At the PBE+D3(BJ) level, RbO₃ (space group No. 140) (remark: doubtful) shows an average DOS within approximately ±0.4 eV of the Fermi level of 0.678 states/eV per atom.

At the GGA-PBEsol level, La2ScAlO6 (space group Cm) shows an average nearest-neighbor distance around Sc (CN = 5) of 2.049 Å and an average nearest-neighbor distance around Al (CN = 5) of 1.925 Å.

At the LDA level, Sn₂GeSi (112̄0) (space group No. 156) (slab thickness 8.6 Å, H-passivated) (remark: doubtful: it includes the strain energy of another functional's geometry) shows a surface energy γ relative to the bulk crystal and gas-phase H₂ of 0.032 J/m^2.

According to GGA-PBEsol, a freestanding sheet of Ge₃H has a lattice parameter along the a axis of 4.013 Å and a geometric thickness (center to center of the outermost atoms) of 10.42 Å.

In the lab, ZnS (phase not stated) shows an electron affinity of 3.9 eV (300 K). At the HSE06@PBE level, hexagonal ZnS (101̄0) (6.6 Å thin film) shows an electron affinity χ of 3.24 eV.

According to GGA-PBEsol, the (10-10) surface of Li6AgZn (space group R-3m) (3.9 Å film) has an average DOS within approximately ±0.2 eV of the Fermi level of 0.466 states/eV per atom.

According to GGA-PBEsol, the (100) surface of Li2CaGeO4 (space group I-42m) (10.3 Å film) has an electron affinity χ of 3.45 eV.

At the LDA level, a neutral Mo vacancy in a sheet of MoSe2 (36-atom cell, Se-rich) (remark: doubtful: it includes the strain energy of another functional's geometry) shows a formation energy E_f of 4.20 eV.

At the GGA-PBEsol level, neutral interstitial Cu in CdSnF₆ (space group No. 148) (32-site supercell, all Δμ = 0 relative to the elemental phases) (remark: doubtful: it includes the strain energy of another functional's geometry) shows a formation energy E_f of 2.28 eV.

According to WC, TiCrO₄ (space group No. 65) has an average DOS within approximately ±0.2 eV of the Fermi level of 0.261 states/eV per atom, a spin polarisation in the vicinity of the Fermi level of 100 % and a largest single-site spin moment (m_max) of 2.038 μB.

In experiments on LiNbO3 (R3c), a = 5.15, c = 13.867 Å (298 K). According to GGA-PBE, rhombohedral LiNbO₃ (space group No. 161) has a lattice parameter along the a axis of 5.183 Å and a c-axis lattice parameter of 14.00 Å.

When YN (Fm-3m) is measured, the smallest direct gap is 1.45 eV (powder, optical absorption edge). At the HSE06@PBE level, B1 YN shows a calculated smallest direct gap of 1.705 eV.

When bulk SiO2 (P42/mnm) is measured, the optical gap is 8.75 eV (single crystal, 290 K, optical absorption threshold). At the HSEsol level, SiO₂ (110) (space group No. 20) (12.9 Å thin film) shows a calculated smallest direct gap of 3.991 eV.

At the revTPSS level, MgCO₃ (110) (space group No. 62) (4.7 Å thin film) shows an electron affinity χ of 2.40 eV.

According to PBE+D3(BJ), Cl substituting for Se in 2H-WSe2 (space group P63/mmc) (under -0.5% of biaxial strain in the (0001) plane, 1 in 16) (remark: doubtful) has a net μ_spin per cell of 0.224 μB and a largest single-site spin moment (m_max) of 0.037 μB.

At the GGA-PBE level, the (11-20) surface of hcp Pt (space group P63/mmc) (6.9 Å film) shows an average DOS within approximately ±0.2 eV of the Fermi level of 1.727 states/eV per atom.